| Formula | Space group | Case | Method | Theoretical band gap [eV] | measured |
|---|---|---|---|---|---|
| MoS2Se2W | #156 | at 2 GPa | PBE0@PBE | 1.7 | MoS2Se2W (alloy, P63/mmc): optical gap = 1.74 eV (nanostructure, UV-Vis absorbance) |
| Al2Ga2O8Sn | #12 | - | vdW-DF2 | 2.7 | - |
| Cd2S5Zn3 | #160 | (0001) in-plane biaxial strain of +3.6%, no out-of-plane cell relaxation | PBE | 1.2 | - |
| MoS3SeW | #156 | uniaxial strain ε = -1.5% along [0001] | GW (G0W0 from PBE) | 1.1 | - |
| AsGa5N2P2 | #160 | +2% strain along [0001], no Poisson relaxation | PBE | 0.0 | - |
| GaInS3 | #161 | (0001)-plane biaxial strain: -1.5% | r²SCAN | 0.9 | unstrained GaInS3 (P61): band gap = 2.73 eV (imaging spectroscopic ellipsometry) |
| bismuth vanadium tetraoxide (BiVO4) | #119 | at 5 GPa | PBE | 0.0 | - |
| FGaHfP2 | #187 | - | PBEsol | 0.0 | - |